Computed values

MnCo4Ni3 (space group P-4m2)
functional: MEAM (force field)
volume: 11.2 Å³ per atom

RbLuSe2 (rubidium lutetium selenide) (space group No. 166), +4.5% [11-20]/[1-100] shear strain
functional: revPBE+D3
lowest optical phonon at the zone centre (negative if imaginary): 59.48 cm⁻¹

NiAlF5 (nickel aluminum fluoride) (space group No. 12), +1.6% equibiaxial strain in (001)
functional: PBEsol+U
magnetic moment: 0.00 μB per atom

Ba3SrTaNbS9 (space group P3m1)
functional: PBEsol
formation energy: -1.54 eV per atom

ordered PbSi0.25Ge0.75 (space group No. 6)
functional: PET-OMat-S (machine-learned potential)
volume: 32.3 Å³ per atom

ordered Cd2BeS1.5Se1.5 (space group No. 156)
functional: PBEsol
formation energy: -0.59 eV per atom

ordered Sn0.125Si0.875C (space group No. 6)
functional: PBE
lattice constant a: 5.472 Å
lattice constant b: 3.152 Å
lattice constant c: 10.36 Å
density: 3.825 g/cm³
mean distance to the nearest neighbour: 1.904 Å
β of the conventional cell: 90.00 °

ordered InP0.8As0.2 (space group No. 160)
functional: PBEsol
remark: doubtful: the gap is so narrow that the bands may be inverted
hole mass (harmonic mean over directions): 0.071 m_e

ordered Zn0.75Hg0.25Te (space group No. 186)
functional: PBE
remark: doubtful: it includes the strain energy of another functional's geometry
formation energy: -0.36 eV per atom

CsRbTeI6 (space group No. 216), ε_[001] = +3%, uniaxial
functional: PBEsol
remark: doubtful
hole mass (harmonic mean over directions): 0.727 m_e

ordered CsPbCl1.5Br1.5 (space group No. 25)
functional: revPBE
electron effective mass: 0.34 electron masses

Sr3Fe2O5I2 (space group I4/mmm)
functional: PBE+D2
density of states within about 0.4 eV of the Fermi level: 0.313 states/eV per atom
spin polarisation near the Fermi level: -24.80 %
largest spin moment on one atom: 3.115 μB

Ti3SnO8 (titanium tin oxide) (space group No. 71)
functional: r²SCAN
remark: doubtful: two programs disagree under PBEsol
lowest optical phonon at the zone centre (negative if imaginary): -55.40 cm⁻¹

HfSn3O8 (hafnium tin oxide) (space group No. 10)
functional: PBEsol
volume: 12.3 Å³ per atom

RuWO5 (ruthenium tungsten oxide) (space group No. 123)
functional: r²SCAN
density of states within about 0.4 eV of the Fermi level: 0.352 states/eV per atom
spin polarisation near the Fermi level: 23.44 %
largest spin moment on one atom: 1.044 μB

Na3Co3GeO8 (space group No. 10)
functional: SevenNet-l3i5 (machine-learned potential)
remark: without LO-TO splitting
highest zone-center phonon: 645 cm⁻¹

PbSiC2 (space group P-4m2)
functional: LDA
hole mass (harmonic mean over directions): 0.286 m_e

TiNbO4 (titanium niobium oxide) (space group No. 29), -1.2% equibiaxial strain in (100)
functional: PBE
volume: 11.6 Å³ per atom

2H-tungsten diselenide, -3% equibiaxial strain in (0001)
functional: revPBE
theoretical smallest direct gap: 1.669 eV
observed: unstrained WSe2 (P63/mmc): smallest direct gap 1.62 eV (300 K, piezoreflectance)

hexagonal lanthanum oxide, (10-10) plane strained biaxially by +1.5%, remaining dimensions unchanged
functional: PBEsol
remark: doubtful
hole mass (harmonic mean over directions): 1.648 m_e

CsSnCl3 (space group Pm-3m), on the lattice of CsSnBr3
functional: r²SCAN
theoretical smallest direct gap: 1.582 eV
observed: unstrained CsSnCl3 (cubic perovskite, Pm-3m): band gap 2.83 eV (powder, 300 K, UV-visible diffuse reflectance)

SrAl2SnO6 (strontium aluminum tin oxide) (space group No. 155)
functional: PBEsol
remark: doubtful
mean distance from the Sn site to its 3 nearest neighbours: 2.040 Å

ordered In0.75Ga0.25P (space group No. 115), (001) plane strained biaxially by +1.6%, remaining dimensions unchanged
functional: PBE
mean distance to the nearest neighbour: 2.543 Å
shortest distance from P to its first shell of neighbours: 2.467 Å
longest distance from P to its first shell of neighbours: 2.594 Å

titanium (space group No. 191)
functional: PBEsol
remark: without LO-TO splitting
highest zone-center phonon: 225 cm⁻¹

GaAl2P3 (gallium aluminum phosphide) (space group No. 156), -0.5% equibiaxial strain in (11-20)
functional: GFN1-xTB (tight binding)
energy relative to the unstrained cell: 0.430 meV/atom
mean in-plane stress, positive in tension: -0.674 GPa

ordered Zn0.5Cd0.5S0.5Se0.5 (space group No. 6), ε_[010] = -1%, uniaxial
functional: r²SCAN
electron effective mass: 0.14 electron masses

InGaS3 (indium gallium sulfide) (space group No. 155)
functional: LDA
volume: 19.6 Å³ per atom

KFeSiO4 (space group No. 33)
functional: PBE+U
volume: 16.1 Å³ per atom

Be2Gd2O5 (space group C2/c)
functional: PBE+U
lattice constant a: 7.562 Å
lattice constant b: 7.156 Å
lattice constant c: 7.185 Å
β of the conventional cell: 91.30 °

ordered Al0.5Ga0.5P (space group No. 160)
functional: PET-OMAD-S (machine-learned potential)
energy relative to the P-4m2 order: -1.232 meV/atom

ordered MgPbSe0.5Te1.5 (space group No. 42)
functional: PBE
volume: 39.7 Å³ per atom

ScInAlN3 (scandium indium aluminum nitride) (space group No. 44)
functional: LDA
theoretical smallest direct gap: 2.067 eV